As6Ga6InSb (R3m)
functional: r2SCAN
volume: 24 Å³/atom

WC-type MoN (P-6m2)
functional: r2SCAN
volume: 10 Å³/atom
measured: MoN (P63mc): volume = 10.01 Å³/atom (diffraction)